Calculated properties

- orthorhombic Sn$_2$Ni$_3$Ag$_3$ [No. 25]: AM05 ΔH$_f$ 0.1 eV/atom
- hexagonal Fe$_4$TaY [No. 187], spin-polarized, FM: DFT-PBE cell length a 4.982 Å, lattice parameter c 8.100 Å, crystal density 9.408 g/cm³, average nearest-neighbor distance 2.607 Å
- alpha-cristobalite germanium oxide, +2.4% biaxial (001) strain at constant perpendicular cell length: HSE06@PBE theoretical E$_g$ 5.3 eV; vs measured: unstrained GeO2 (rutile, P42/mnm): band gap = 4.68 eV (10 K, optical absorption)
- Al2SiO5 [C2/c]: PET-OMat-S (machine-learned potential) average volume per atom 9 Å^3/atom; vs measured: Al2SiO5 (P-1): volume = 9.19 Å³/atom (diffraction)
- trigonal Al$_2$Ga$_3$InP$_6$ [No. 156], lattice fixed to that of InGa$_3$Al$_2$As$_6$: DFT-PBE orientationally averaged effective hole mass (harmonic average) 0.200 m_0
- monoclinic Pb$_5$Sn$_3$Se$_7$Te [No. 6]: DFT (LDA) theoretical smallest direct gap 0.238 eV
- trigonal Sn$_3$La$_2$SrO$_9$ [No. 164]: DFT-PBE density of states N(E) averaged over approximately E$_F$ ± 0.4 eV 0.401 states/eV per atom
- HfTiVN3 [I4mm]: r2SCAN+rVV10 density of states N(E) averaged over approximately E$_F$ ± 0.2 eV 0.487 states/eV per atom
- rhombohedral Ge$_5$S$_2$Se$_3$ [No. 166]: DFT-PBE average volume per atom 22 Å^3/atom
- WO3 [Pm-3m], -0.5% biaxial strain in the (001) plane: PET-OMAD-S (machine-learned potential) strain energy E$_s$ 1.420 meV/atom, direction-averaged in-plane stress σ$_{ip}$ (positive for tension) -3.353 GPa
- chalcopyrite lithium aluminum telluride: DFT-PBEsol average electron effective mass 0.38 m_0
- WNb [Cmmm]: DFT-PBEsol density of states N(E) averaged over approximately E$_F$ ± 0.2 eV 0.582 states/eV per atom, average electron speed at the Fermi level 7.987 10⁵ m/s
- HfTi2TaSi4 [Pmmm], at 16 GPa: DFT-PBEsol average volume per atom 14 Å^3/atom
- cubic gold monosulfide [No. 216]: DFT-PBEsol B$_0$ 90 GPa
- Co2NiSi6 [Cmmm]: GFN1-xTB (tight binding) relative energy E$_{rel}$ (reference: I4/mmm ordering) -2.120 meV/atom
- thortveitite-type YDS: DFT-r2SCAN cell length a 6.883 Å, b 8.993 Å, lattice parameter c 4.736 Å, crystal density 4.004 g/cm³, average nearest-neighbor distance 1.741 Å, lattice angle β of the conventional cell 101.8 degrees; vs measured: a = 6.9, b = 8.98, c = 4.72 Å (on the paper's own axes), density = 4.05 g/cm³ (keiviite, monoclinic, thortveitite group)
- tetragonal TiAl$_2$SrO$_6$ [No. 121]: DFT-r2SCAN average volume per atom 10 Å^3/atom
- rhombohedral Zr$_3$Te$_2$S [No. 155], +1.6% isotropic strain within the (0001) plane: PET-OMat-S (machine-learned potential) average volume per atom 23 Å^3/atom
- C49 hafnium disilicide [No. 63]: rev-vdW-DF2 average volume per atom 16 Å^3/atom; vs measured: volume = 16.23 Å³/atom (diffraction)
- rhombohedral NbVCP [No. 160]: DFT-r2SCAN average volume per atom 13 Å^3/atom
- SrNi5 [P6/mmm]: DFT (LDA) net magnetization 0.0 Bohr magnetons per atom
- monoclinic V$_5$Nb$_3$Li$_4$O$_{16}$ [No. 8]: PBE+U average volume per atom 11 Å^3/atom
- TiSi3O8 [P2/m]: DFT-PBE theoretical E$_g$ 1.2 eV
- monoclinic Mo$_2$VSc [No. 10]: PET-MAD-S 1.6 (machine-learned potential) ΔH$_f$ 0.1 eV/atom
- Rh2Sn [Pnma], +1% uniaxial strain along [010]: DFT-r2SCAN average volume per atom 16 Å^3/atom; vs measured: unstrained Rh2Sn (Pnma): volume = 15.94 Å³/atom (diffraction)
- rhombohedral MoWN$_2$ [No. 146]: DFT-PBEsol cell length a 4.899 Å, lattice parameter c 17.07 Å, crystal density 12.97 g/cm³, average nearest-neighbor distance 2.159 Å, minimum first-shell coordination distance d$_{min}$ of W 2.152 Å, longest W–X distance (X = first-shell neighbor) 2.164 Å
- tetragonal TiHfN$_2$ [No. 123], +1.5% isotropic strain within the (001) plane: DFT-PBEsol (remark: without LO-TO splitting) maximum zone-center phonon frequency (no LO-TO splitting) 589 cm-1
- tetragonal PtFe$_2$Ru [No. 123]: DFT-PBE (remark: not the ground state; doubtful: it relaxed to a cell whose proportions differ from the given one's by over 8%) net magnetization 1.8 Bohr magnetons per atom
- monoclinic SnGe$_5$Se$_2$Te$_4$ [No. 8], +1% uniaxial deformation along [001]: PET-OMat-S (machine-learned potential) strain energy E$_s$ 0.568 meV/atom, uniaxial stress (+ tensile, − compressive) 0.624 GPa
- Lu2TaNbO8 [P2], +2.4% biaxial strain in the (010) plane: DFT-PBE longest Nb–X distance (X = first-shell neighbor) 1.987 Å, strain component in the direction normal to (010) -3.361 %
- monoclinic Pb$_3$Cd$_5$Te$_8$ [No. 8]: HSE06@PBE theoretical smallest direct gap 1.681 eV
- monoclinic MoSnMn$_2$O$_7$ [No. 8], +1% isotropic strain within the (001) plane: MACE-MPA-0 (machine-learned potential) (remark: doubtful: it relaxed to a cell whose proportions differ from the given one's by over 8%) strain energy E$_s$ 1.149 meV/atom, direction-averaged in-plane stress σ$_{ip}$ (positive for tension) 1.302 GPa